{"compound": "MoTc4Si3", "space_group": "No. 140", "system": "(111) slab", "method": "r²SCAN", "E_vac − EF [eV]": 4.5}
{"compound": "V2WO6", "space_group": "No. 150", "experimental value": "V2WO6 (trirutile, P42/mnm): density 6.64 g/cm³ (powder, X-ray density)", "method": "r²SCAN+U", "crystallographic density Dx [g/cm3]": 6.63, "energy relative to the most stable decomposition products [meV/atom]": 40}
{"compound": "Nb4C3N", "space_group": "No. 221", "method": "r²SCAN", "mean atomic volume [A^3/atom]": 11}
{"compound": "Cu2GeO3", "space_group": "Cm", "method": "HSE", "computed smallest direct gap [eV]": 1.88, "crystallographic density Dx [g/cm3]": 6.24, "energy relative to the most stable decomposition products [meV/atom]": 48}
{"compound": "BaCaCd2Sn2P4", "space_group": "No. 160", "system": "temperature: 300", "method": "r²SCAN+rVV10", "c-axis κ_lat at room temperature from first-principles Boltzmann transport (r²SCAN) [W/m·K]": 1.74}
{"compound": "Ni8Ge3O12(AsO4)", "space_group": "Pm", "method": "r²SCAN", "bulk elastic modulus [GPa]": 196}
{"compound": "lithium calcium phosphate", "space_group": "No. 159", "system": "(2-1-12) slab", "method": "GGA-PBEsol", "γ_surf [J/m²]": 0.9}
{"compound": "Rb2UMoSb2O12", "space_group": "No. 4", "system": "temperature: 300", "method": "Boltzmann equation in PET-OMat, on a structure that the potential relaxed and DFT didn't", "off-diagonal fraction κOD/κL at room temperature (phonon Boltzmann transport, MLFF) [%]": 47.00, "four-phonon scattering rate normalized to the total rate for heat-carrying phonons at room temperature (BTE with MLP force constants) [%]": 8.0, "thermal-conductivity-weighted median phonon mean free path at room temperature from the BTE with a machine-learning interatomic potential [nm]": 2.0, "BTE-calculated a-axis lattice thermal conductivity κL at room temperature using a machine learning potential (MLP) [W/m·K]": 1.09, "lattice thermal conductivity along the b axis at room temperature from the Boltzmann transport equation with a machine-learning potential [W/m·K]": 1.20, "lattice thermal conductivity along the c axis at room temperature (BTE, MLIP) [W/m·K]": 1.12}
{"compound": "MgSc4Ti11N17", "space_group": "P1", "method": "r²SCAN", "bulk elastic modulus [GPa]": 246}
{"compound": "gallium antimonate", "space_group": "No. 113", "method": "r²SCAN+rVV10", "shear elastic modulus [GPa]": 111, "Young's modulus of elasticity [GPa]": 286}
{"compound": "Ba3Mg2Cd3", "space_group": "No. 193", "method": "r²SCAN", "formation energy from the elements [eV/atom]": -0.2}
{"compound": "YInTe2", "space_group": "No. 166", "method": "r²SCAN+rVV10", "mean atomic volume [A^3/atom]": 33}
{"compound": "bismuth pyrotitanate", "space_group": "No. 9", "experimental value": "Bi2Ti2O7 (pyrochlore, Fd-3m): band gap 2.8 eV (approximate)", "method": "r²SCANh", "computed E_gap [eV]": 3.6}
{"compound": "MnGaV2O8", "space_group": "No. 2", "method": "r²SCAN+U", "bulk elastic modulus [GPa]": 131}
{"compound": "CaNiO3", "space_group": "No. 63", "method": "r²SCAN", "bulk elastic modulus [GPa]": 176}
{"compound": "SiSeS", "space_group": "I41/a", "experimental value": "SiSeS (phase not stated): density 2.63 g/cm³ (orthorhombic, shock-synthesised)", "method": "r²SCAN", "crystallographic density Dx [g/cm3]": 1.87, "E_coh [eV/atom]": 4.00}
{"compound": "TiAu4", "space_group": "No. 87", "method": "r²SCAN", "crystallographic density Dx [g/cm3]": 16.34, "energy relative to the most stable decomposition products [meV/atom]": -15, "D(EF) [per eV per atom]": 0.38}
{"compound": "Ni3Be2Si2", "space_group": "R-3m", "system": "(10-11) surface, no spin", "method": "r²SCAN", "E_vac − EF [eV]": 4.4}
{"compound": "Ba4PdSb2", "space_group": "No. 122", "system": "(301) slab", "method": "r²SCAN+rVV10", "γ_surf [J/m²]": 0.7}
{"compound": "Hf2ZrN2", "space_group": "No. 160", "method": "HSE", "computed E_gap [eV]": 0.0}
{"compound": "orthorhombic perovskite sodium magnesium hydride", "experimental value": "formation enthalpy -145 kJ/mol, or -0.301 eV per atom (from hydrogen's equilibrium pressures)", "method": "HSE", "formation energy from the elements [eV/atom]": -0.2}
{"compound": "Tl2Sr2Pb2Mg3Ge4Se16", "space_group": "I-42d", "method": "HSE", "mean atomic volume [A^3/atom]": 28}
{"compound": "chalcopyrite magnesium silicon arsenide", "method": "r²SCAN, at 300 K with vibrations", "mean atomic volume at room temperature (r²SCAN, lattice vibrations included) [A^3/atom]": 23.55}
{"compound": "MnFeNi6", "space_group": "P4/mmm", "method": "GGA-PBEsol", "mean spin polarization of the phonon-limited electrical conductivity [%]": 86, "phonon-limited current spin polarization P, maximized over direction [%]": 88, "magnitude of the mean phonon-limited current spin polarization [%]": 86, "phonon-limited resistivity along the most conductive direction at room temperature [μΩ·cm]": 5.91}